formula, space group, system, expt., theory, remark, result
tetragonal Na2MgVF8, "I-4, No. 82", -, -, PBE+U, -, largest spin moment on one atom 1.000 μB
cubic SrVO3, Pm-3m, spins ferromagnetic, -, DFT-r2SCAN, doubtful, largest spin moment on one atom 1.017 μB
V8Mn15B6, Fm-3m, -, -, DFT-PBE, -, largest spin moment on one atom 1.600 μB
rhombohedral ScCrFeCoO6, "R3, No. 146", "[1-100], [0001] shear strain component = +2.25%", -, DFT-r2SCAN, -, largest spin moment on one atom 3.861 μB
monoclinic FeZnAsCl, "Cm, No. 8", -, -, PBE+D3(BJ), -, largest spin moment on one atom 3.144 μB
AgCrS2, R3m, spins alternating (10-11) planes, "AgCrS2 (R3m): ordered moment = 2.66 μB (for Cr, at 1.5 K, by neutron diffraction, on a powder)", HSEsol, -, largest spin moment on one atom 2.928 μB
CoZnO2, Cm, -, -, DFT-r2SCAN, -, largest spin moment on one atom 2.512 μB
monoclinic GdNiSi3, "P2/m, No. 10", -, -, PBE+U, -, largest spin moment on one atom 6.900 μB
monoclinic CaCu3V4O12, "C2/m, No. 12", -, -, PBE+U, -, largest spin moment on one atom 1.030 μB
cubic Sr2NiWO6, Fm-3m, -, "Sr2NiWO6 (tetragonal B-site ordered double perovskite, I4/m): ordered moment = 1.9 μB (for Ni, 1.5 K, neutron powder diffraction)", DFT-PBE, -, largest spin moment on one atom 1.730 μB
triclinic CuWO4 (copper tungstate), "P-1, No. 2", +3% equibiaxial strain in (010), unstrained CuWO4 (P-1): ordered moment = 0.67 μB (for Cu), DFT-PBE, -, "largest spin moment on one atom 0.606 μB; energy relative to the unstrained cell 8.728 meV/atom; mean in-plane stress, positive in tension 3.940 GPa"
CeLaTe6, -, "freestanding sheet, in-plane ε_xx = ε_yy = +1%", -, DFT-r2SCAN, -, largest spin moment on one atom 0.875 μB
LiCr2InF8, I422, -, -, PBE+U, -, largest spin moment on one atom 3.821 μB
orthorhombic CsFeAlF6, "Imma, No. 74", -, -, DFT-r2SCAN, -, largest spin moment on one atom 3.700 μB
rhombohedral VOF (vanadium(III) oxyfluoride), "R-3, No. 148", -, -, revTPSS, -, largest spin moment on one atom 1.850 μB
monoclinic NaLi5Mn3F18, "C2, No. 5", -, -, PBE+U, -, largest spin moment on one atom 2.970 μB
tetragonal Co6InO8, "I4/mmm, No. 139", -, -, DFT-r2SCAN, -, largest spin moment on one atom 2.580 μB
rhombohedral CrVO3, "R32, No. 155", -, -, revTPSS, -, largest spin moment on one atom 2.653 μB
monoclinic NaCrO2 (sodium chromite), "C2/m, No. 12", uniaxially strained by +3% along [001], -, DFT-HSE06, -, largest spin moment on one atom 2.876 μB
CrPSe4, -, "sheet, -2.4% biaxial strain in its plane", -, DFT-PBEsol, -, "largest spin moment on one atom 2.638 μB; energy relative to the unstrained cell 9.642 meV/atom; mean in-plane stress, positive in tension -1.835 N/m"
hexagonal EuFe6Sn4Ge2, "P6/mmm, No. 191", -, -, PBE+U, -, largest spin moment on one atom 6.730 μB
orthorhombic AgMnVO5, "Pmn21, No. 31", -, -, PBE+U, -, largest spin moment on one atom 3.720 μB
orthorhombic SrFe2Ge2O7, "Cmcm, No. 63", -, -, PBE+U, -, largest spin moment on one atom 3.710 μB
tetragonal GdRe4Si6, "I-42m, No. 121", -, -, PBE+U, -, largest spin moment on one atom 6.890 μB